{"formula": "TaCoNi", "sg": "Imma, #74", "case": "NSP calculation", "xc": "DFT-r2SCAN", "atomic volume [A^3/atom]": 12.5}
{"formula": "ReGe2", "sg": "C2/m, #12", "xc": "DFT-r2SCAN", "ρ_calc [g/cc]": 11.40, "E_compound − E_competing phases [meV atom⁻¹]": 34, "cohesive energy (E_coh) [eV/atom]": 5.07, "density of states at the Fermi level [per eV per atom]": 0.38}
{"formula": "ZrWO5", "sg": "Cmcm, #63", "xc": "DFT-PBE", "magnetic moment per atom [μ_B/atom]": 0.00}
{"formula": "CsBiScF7", "sg": "Cmcm, #63", "xc": "DFT-HSE06", "heat of formation [eV/atom]": -3.24}
{"formula": "NaCrTe2", "sg": "P-3m1, #164", "xc": "DFT-r2SCAN", "ρ_calc [g/cc]": 5.20, "E_compound − E_competing phases [meV atom⁻¹]": -48, "cohesive energy (E_coh) [eV/atom]": 3.04}
{"formula": "Hf2SnO6", "sg": "Pbcn", "xc": "r2SCANh", "heat of formation [eV/atom]": -3.15}
{"formula": "RbLaHf2O6", "sg": "Amm2, #38", "case": "NSP calculation", "xc": "r2SCAN+rVV10", "ρ_calc [g/cc]": 8.08, "cohesive energy (E_coh) [eV/atom]": 7.15}
{"formula": "Rb2GeCl6", "sg": "Fm-3m", "xc": "r2SCAN+rVV10", "atomic volume [A^3/atom]": 26.3}
{"formula": "cubic spinel AgIn5S8", "sg": "F-43m, #216", "observed": "Ag0.5In2.5S4 (alloy, spinel, Fd-3m): density 4.92 g/cm³ (X-ray density)", "xc": "DFT-r2SCAN", "ρ_calc [g/cc]": 4.84, "E_compound − E_competing phases [meV atom⁻¹]": -12, "cohesive energy (E_coh) [eV/atom]": 3.46}
{"formula": "Rb2AgAuI6", "sg": "P21", "xc": "r2SCAN+rVV10", "magnetic moment per atom [μ_B/atom]": 0.00}
{"formula": "LuHfO2N", "sg": "P3m1", "xc": "DFT-HSE06", "computed band gap [eV]": 3.84}
{"formula": "MgCoNi", "sg": "P3m1", "xc": "DFT-r2SCAN", "heat of formation [eV/atom]": -0.06}
{"formula": "CuSi2P3", "sg": "Cmc2_1, #36", "xc": "DFT-r2SCAN", "magnetic moment per atom [μ_B/atom]": 0.00}
{"formula": "IrAsTe", "sg": "Pca2_1, #29", "xc": "DFT-r2SCAN", "modulus of rigidity [GPa]": 101, "E-modulus [GPa]": 248}
{"formula": "Pt4Al", "sg": "I4/m, #87", "xc": "DFT-PBE", "computed band gap [eV]": 0.00}
{"formula": "CeAl8", "sg": "I4/mmm", "xc": "DFT-r2SCAN", "ρ_calc [g/cc]": 3.56, "E_compound − E_competing phases [meV atom⁻¹]": 69, "cohesive energy (E_coh) [eV/atom]": 3.77, "density of states at the Fermi level [per eV per atom]": 0.70}
{"formula": "magnesium phosphide (Mg3P2)", "sg": "P-3m1, #164", "xc": "an optimally tuned hybrid (PBE-based)", "min. direct gap minus Eg (optimally tuned hybrid DFT) [eV]": 0.80, "tuned fraction of short-range exact exchange [%]": 24.3, "spread of the Wannier function used for tuning [Å²]": 3.08}
{"formula": "Cs5Au3Sn2", "sg": "P-4, #81", "xc": "DFT-r2SCAN", "computed band gap [eV]": 0.68}
{"formula": "kesterite copper cadmium germanium sulfide", "sg": "I-4, #82", "observed": "Cu2CdGeS4 (orthorhombic wurtzite-like, Pmn21): band gap 2.05 eV (quoted from earlier experiment); Cu2CdGeS4 (orthorhombic, Pmn21): density 4.6067 g/cm³ (from X-ray cell)", "xc": "DFT-HSE06", "computed direct gap Eg^dir [eV]": 1.76, "ρ_calc [g/cc]": 4.52, "E_compound − E_competing phases [meV atom⁻¹]": 16}
{"formula": "La2Ce5O10Te2", "sg": "I4/mmm, #139", "xc": "DFT-PBE", "atomic volume [A^3/atom]": 18.0}
{"formula": "lanarkite-type Pb2O(SeO4)", "xc": "DFT-PBE", "magnetic moment per atom [μ_B/atom]": 0.00}
{"formula": "LuMnNi4", "sg": "F-43m, #216", "xc": "DFT-r2SCAN", "site magnetic moment (max.) [Bohr magnetons]": 4.08, "μ_0M_s [T]": 0.83, "magnitude of the spin polarization at the Fermi level [%]": 70, "energy by which FM order is favored over the best competing order [meV per magnetic atom]": 92}
{"formula": "YGaAl", "sg": "P-6m2, #187", "xc": "DFT-PBE", "magnetic moment per atom [μ_B/atom]": 0.00}
{"formula": "tantalum borate (TaBO4)", "sg": "I4_1/amd, #141", "xc": "evGW0", "computed band gap [eV]": 5.74}